First-principles data

PET-OMAD-S (machine-learned potential) gives W2GeSi3 (space group Cmmm) a formation energy of -0.3 eV per atom.

GFN1-xTB (tight binding) predicts that a neutral Ge interstitial in R8 Ge (space group R-3) (32-atom cell, from the pure elements) has a formation energy of 2.2 eV.

DFT (PBE) predicts that the (100) surface of orthorhombic LaGaO3 (space group Pnma) (11.0 Å film) (remark: doubtful: it includes the strain energy of another functional's geometry) has a surface energy of 0.9 J/m².

DFT (PBEsol) predicts that Zn6STe5 (space group P1) has a volume of 26 Å³ per atom.

HSE06 hybrid DFT gives a neutral vacant sulfur site in a sheet of WS2 (simulation box of 36 atoms) a calculated widest gap near the Fermi level of 2.004 eV and a calculated gap between filled and empty levels of 2.004 eV.

DFT (PBEsol) predicts that a neutral F interstitial in MgO (space group Fm-3m) (32-atom cell, O-rich) has a formation energy of 2.3 eV.

DFT (PBEsol) predicts that δ′-Ti2N (space group I41/amd) has a volume of 12 Å³ per atom. In the lab, Ti2N (I41/amd) shows a volume of 12.58 Å³/atom (diffraction).

PBE+D3(BJ) predicts that a sheet of AlNbN2Br2 (space group Pm) (1 layer) has a mean distance to the nearest neighbour of 2.190 Å, a height between the outermost atoms of 2.645 Å, a lattice constant a of 3.260 Å and a lattice constant b of 5.673 Å.

PBEsol+D3(BJ) gives the (100) surface of Te5Se (space group P2) (11.6 Å film) an electron affinity of 4.6 eV.

HSE06@PBE predicts that the (001) facet of lime (CaO) (14.5 Å slab) has a calculated band gap of 4.3 eV. When bulk CaO (Fm-3m) is measured, the optical gap is 6.9 eV (at an unstated temperature).

DFT (PBEsol) predicts that the (100) surface of PdAg2 (space group C2/m) (4.2 Å film) has a mean distance to the nearest neighbour of 2.711 Å, a distance between the film's outermost nuclei of 2.849 Å and a shortest distance between two atoms of 2.693 Å.

DFT (PBE) predicts that B20 RuSi has a volume of 13 Å³ per atom.